Computed values

r2SCANh run on scandium indium telluride (ScInTe3) (Cmc21) finished: theoretical smallest direct gap = 1.330 eV
HSE06 run on Ca2SnO4 (I4/mmm) finished: theoretical smallest direct gap = 4.987 eV; vs lab value: Ca2SnO4 (Pbam): band gap 5.05 eV
HSE06 run on sodium tungsten oxide (Na4WO5) (I4) finished: theoretical smallest direct gap = 5.273 eV, shear modulus (Hill average) = 25.98 GPa, Young's modulus (Hill average) = 65.05 GPa, elastic constant C11 = 84.27 GPa, elastic constant C12 = 29.50 GPa, elastic constant C13 = 38.90 GPa
HSE06 run on barium sodium aluminum fluoride (BaNaAlF6) (P312), under 1.5 GPa finished: theoretical smallest direct gap = 9.027 eV
HSE06 run on InGaS3 (P61), at 1.5 GPa finished: theoretical smallest direct gap = 3.340 eV; vs lab value: InGaS3 (P61) at ambient pressure: band gap 2.73 eV (imaging spectroscopic ellipsometry)
MS-PBEl run on Ca3GeO (Imma) finished: theoretical smallest direct gap = 0.348 eV; vs lab value: optical gap 0.8 eV (from a Tauc plot for a direct gap, at room temperature, by diffuse reflectance, on a pressed powder)
r2SCANh run on C10H12N2O8S2 (P-1), at 0.5 GPa finished: theoretical smallest direct gap = 4.918 eV
M06-SX run on Au2GeSe3 (Cmc21), (100) in-plane biaxial strain of +1.5% finished: theoretical smallest direct gap = 2.085 eV
PBEsol run on Au2HgSiS3Se (Cm) (remark: doubtful) finished: theoretical smallest direct gap = 0.242 eV
mTASK run on InAl3As3P (Amm2) finished: theoretical smallest direct gap = 2.363 eV
r2SCAN+D3(BJ) run on ScSiS3 (P-31m) finished: theoretical smallest direct gap = 1.348 eV
WC run on barium zirconium oxide (BaZrO3) (I4/mcm) finished: theoretical smallest direct gap = 3.106 eV; vs lab value: BaZrO3 (cubic perovskite, Pm-3m): smallest direct gap 4.89 eV (UV-visible transmittance)
HSE06 run on ZnBe4S2Se3 (I-4m2) finished: theoretical smallest direct gap = 3.818 eV
WC run on barium bismuth copper telluride (BaBiCuTe3) (Cmcm) finished: theoretical smallest direct gap = 0.825 eV
PBE0 run on magnesium silver chloride (MgAgCl3) (R-3) finished: theoretical smallest direct gap = 5.407 eV
HSE06 run on L-Mg2NF finished: theoretical smallest direct gap = 3.707 eV